First-principles data

We ran DFT (PBEsol) on scandium indium nitride (Sc2InN) in R-3m (+2% [0001] uniaxial strain, lateral dimensions fixed) and found that its density of states N(E) averaged over approximately E_F ± 0.2 eV is 0.529 states/eV per atom, its Fermi velocity averaged over the Fermi surface is 4.411 10⁵ m/s, its E_strained − E_unstrained is 4.058 meV/atom and its uniaxial stress (tension positive) is 3.961 GPa.
We ran r2SCAN meta-GGA on Ti2SiMoC4 in P3m1 (-1% biaxial strain in the (0001) plane) and found that its out-of-plane strain normal to (0001) is 0.800 %.
When Ti6Nb3FeIr2 in Cmmm is calculated with r2SCAN meta-GGA, the density of states N(E) averaged over approximately E_F ± 0.4 eV is 0.855 states/eV per atom, the spin polarisation in the vicinity of the Fermi level is 5.33 % and the max. atomic spin moment m_s is 1.625 μ_B.
When intermetallic HfTiRhAu3 in P4mm is calculated with r2SCAN meta-GGA, the density of states N(E) averaged over approximately E_F ± 0.2 eV is 0.624 states/eV per atom.
In experiments on unstrained CdTe (F-43m), the volume is 34.01 Å³/atom (diffraction). We ran MACE-MPA-0+D3(BJ) (machine-learned potential) on wurtzite CdTe (-0.8% (10-10) biaxial strain) and found that its volume per atom is 34.9 Å³/atom.
We ran r2SCAN meta-GGA on Sc5P4S in I4/mmm (under 3 GPa pressure) and found that its cell parameter a is 3.712 Å, its unit cell dimension c is 26.23 Å, its crystallographic density D_x is 3.498 g/cc, its mean nearest-neighbour (NN) spacing is 2.597 Å, its shortest center-to-vertex distance in the Sc coordination polyhedron is 2.585 Å and its longest center-to-vertex distance in the Sc coordination polyhedron is 2.665 Å.
When intermetallic NbAg2 in Immm is calculated with PET-OMat-S (machine-learned potential), the bulk modulus K is 129 GPa.
We ran PET-OMat-S (machine-learned potential) on B2Al5As4Bi3 in R3m and found that its isotropic shear modulus μ (Hill approximation) is 27.41 GPa, its E_VRH is 71.11 GPa, its elastic constant C11 is 87.34 GPa, its elastic constant C12 is 38.75 GPa, its elastic constant C13 is 39.51 GPa and its elastic constant C33 is 121.9 GPa.
When C4H4AlI3N2 in P-1 is calculated with PET-MAD-S 1.6+D3(BJ) (machine-learned potential), the volume per atom is 19.4 Å³/atom.
When TiTaPt2AlCu3 in Pmm2 (-3% biaxial strain in the (001) plane) is calculated with r2SCAN meta-GGA, the density of states N(E) averaged over approximately E_F ± 0.2 eV is 0.593 states/eV per atom, the E_strained − E_unstrained is 12.72 meV/atom and the mean in-plane normal stress in the tension-positive convention is -4.880 GPa.
When HfMo2Si3C6 in P3m1 is calculated with M06-SX, the density of states N(E) averaged over approximately E_F ± 0.4 eV is 0.193 states/eV per atom.
When barium ruthenium iron oxide (Ba2RuFeO6) in Fm-3m (+1.5% [111] uniaxial strain, lateral dimensions fixed) is calculated with HSE06 hybrid DFT, the max. atomic spin moment m_s is 4.173 μ_B.
When Ta3Cr3C2N4 in P3m1 is calculated with HSE12s, the magnetic moment is 0.63 Bohr magnetons per atom.
We ran HSE06 hybrid DFT on Si6CSn4Ge in P1 (under 6 GPa pressure) and found that its calculated E_g^dir is 0.393 eV.
We ran DFT (PBEsol) on ordered CsCaAs0.5Sb0.5 in P4mm and found that its crystallographic density D_x is 3.866 g/cc, its mean nearest-neighbour (NN) spacing is 3.272 Å, its cell parameter a is 5.252 Å, its unit cell dimension c is 8.450 Å and its mean bond length between the Ca site and its 4 nearest neighbours is 3.051 Å.
We ran SevenNet-0 (machine-learned potential) on yttrium scandium gallium nitride (YSc2Ga2N5) in R3m (remark: without LO-TO splitting) and found that its highest-frequency Γ mode without LO–TO splitting is 657 cm⁻¹.
When Ag2SnBiTe4 in Imma (Imma order with 46% unlike pairs) is calculated with PET-MAD-S 1.6 (machine-learned potential), the E_form is -0.19 eV atom⁻¹.
When ordered MnAl0.5Ga0.5 in P4/mmm is calculated with DFT (PBEsol) (remark: without LO-TO splitting), the highest-frequency Γ mode without LO–TO splitting is 338 cm⁻¹.
When PtPd5As in P4/mmm (-1.5% biaxial strain in the (001) plane) is calculated with r2SCAN meta-GGA, the cell parameter a is 3.900 Å, the unit cell dimension c is 7.145 Å, the crystallographic density D_x is 12.26 g/cc, the mean nearest-neighbour (NN) spacing is 2.555 Å, the shortest center-to-vertex distance in the As coordination polyhedron is 2.474 Å and the longest center-to-vertex distance in the As coordination polyhedron is 2.474 Å.
When Sc3In3WO12 in R3 is calculated with OFR2 (remark: doubtful), the average electron effective mass is 2.59 m0.
We ran PBEsol+DMFT on intermetallic Li2RhGa in F-43m (-2.4% (001) biaxial strain) and found that its largest lasting magnetic moment of any d shell in the paramagnetic regime is 0.016 μ_B, its max. d-shell μ_inst is 1.083 μ_B and its quasiparticle mass enhancement is 1.054.
We ran DFT (PBEsol) on lead lanthanum tantalum oxide (Pb2LaTaO6) in R-3 and found that its elastic constant C33 is 139.5 GPa, its elastic constant C44 is 48.61 GPa, its Voigt-Reuss-Hill Poisson ratio ν_VRH is 0.328, its v_L (polycrystal) is 4.216 km s⁻¹, its polycrystalline transverse sound velocity is 2.135 km s⁻¹ and its Debye characteristic temperature from elastic data is 287.0 K.
When C10H6Al2F4N4 in C2/m is calculated with HSE06+D3, the calculated electronic band gap is 4.90 eV.
We ran r2SCAN meta-GGA on Ba6Mo2N6O in R-3 and found that its E_form is -1.17 eV atom⁻¹.